First-principles data

DFT-PBE gives Ga6P2NAs3 (P31m, trigonal) a V/N of 20 Å³/atom.

MACE-MPA-0 (machine-learned potential) predicts that wurtzite ZnO (P63mc, hexagonal) (uniaxial [1-100] strain of -1.6%) has a V/N of 12 Å³/atom. As measured, unstrained ZnO (P63mc) has a volume of 11.90 Å³/atom (293 K, diffraction).

PET-MAD-S 1.6 (machine-learned potential) gives HfZr3N4 (R-3m, rhombohedral) a V/N of 12 Å³/atom.

PET-OMAD-S (machine-learned potential) predicts that GeSi5 (P2/m, monoclinic) has a V/N of 20 Å³/atom.

MACE-MPA-0 (machine-learned potential) gives CoAgRu2 (P6/mmm, hexagonal) a V/N of 17 Å³/atom.

PET-OMat-S (machine-learned potential) gives Ti2NiSi3 (C222) a V/N of 14 Å³/atom.

DFT-PBE predicts that MgIn3 (Pm-3m, cubic) has a V/N of 25 Å³/atom.

PET-OMat-S (machine-learned potential) predicts that Zr2Mo5CrN8 (P2/m, monoclinic) (under biaxial strain of +3.6% in the (001) plane) has a V/N of 11 Å³/atom.

DFT-PBEsol predicts that MgTiO3 (R-3c, rhombohedral) has a V/N of 10 Å³/atom. Experiment gives MgTiO3 (R-3) a volume of 10.25 Å³/atom (diffraction).

DFT-PBEsol gives LiFeN (P63mc, hexagonal) (uniaxial [0001] strain of -1.5%) a V/N of 10 Å³/atom.

SCAN gives LaYO3 (P3m1, trigonal) a V/N of 15 Å³/atom.

DFT-PBEsol predicts that MoAg (Cmmm, orthorhombic) (under biaxial strain of -1.6% in the (001) plane) has a V/N of 15 Å³/atom.

PBE+D3 gives rhombohedral SbI3 (under biaxial strain of +1% in the (0001) plane) a V/N of 41 Å³/atom. Experimentally, unstrained SbI3 (R-3) has a volume of 42.20 Å³/atom (diffraction).

PBEsol+D3(BJ) gives CsCl-type CsI (Pm-3m) (at 4 GPa) a V/N of 36 Å³/atom. Experiment gives CsI (Pm-3m) at ambient pressure a volume of 47.62 Å³/atom (diffraction).

DFT-PBEsol gives HfGe4SiN8 (R3m) a V/N of 10 Å³/atom.

PET-OMat-S (machine-learned potential) predicts that cobalt blue (CoAl2O4) has a V/N of 10 Å³/atom.